DFT results

Q: What does r2SCAN meta-GGA give for MgZnSe₂ [Pmc2₁]?
A: The V/N is 24.5 Å^3/atom.

Task: estimate the r2SCAN meta-GGA result for Cs₃CuF₅ [P4/mbm].
Answer: V/N 21.3 Å^3/atom

Task: estimate the GGA-PBEsol result for CsCuZn₂Se₃ [Ama2].
Answer: V/N 24.0 Å^3/atom

Q: What does r2SCAN meta-GGA give for MnCo₂C [Cmcm]?
A: The V/N is 10.6 Å^3/atom.

Q: What does r2SCAN+rVV10 give for SBr₂ [I4₁md]?
A: The V/N is 31.6 Å^3/atom.

Task: estimate the r2SCAN+rVV10 result for CuC₄N₃ [R3̄c].
Answer: V/N 11.0 Å^3/atom

Q: What does r2SCAN meta-GGA give for LiErRh₂ [Fm3̄m]?
A: The V/N is 15.8 Å^3/atom.

Task: estimate the GGA-PBE result for VWNi2B2 [P21/m].
Answer: V/N 10.0 Å^3/atom

Q: What does r2SCAN meta-GGA give for Lu2AsH3 [P-3m1]?
A: The V/N is 12.7 Å^3/atom.

Task: estimate the HSE06+D3 result for Mg₃BiSb [P3m1].
Answer: V/N 25.2 Å^3/atom

Task: estimate the r2SCAN meta-GGA result for monoclinic ZnWO₄.
Answer: V/N 11.0 Å^3/atom
In experiments on ZnWO4 (P2/c), the volume is 11.07 Å³/atom (293 K, diffraction).

Task: estimate the GGA-PBE result for Ti₂Co₂GeSb [I4̄2d].
Answer: V/N 16.2 Å^3/atom

Q: What does r2SCAN meta-GGA give for Mg₂NiH₄ [I4̄2m]?
A: The V/N is 9.9 Å^3/atom.
Experiment gives Mg2NiH4 (C2/m) a volume of 9.81 Å³/atom (diffraction).

Task: estimate the r2SCAN meta-GGA result for ScMgB [P6₃/mmc].
Answer: V/N 16.7 Å^3/atom

Task: estimate the r2SCAN meta-GGA result for CsNi₂As₂ [I4/mmm].
Answer: V/N 22.9 Å^3/atom

Q: What does r2SCAN meta-GGA give for YbNiC₂ [Amm2]?
A: The V/N is 11.9 Å^3/atom.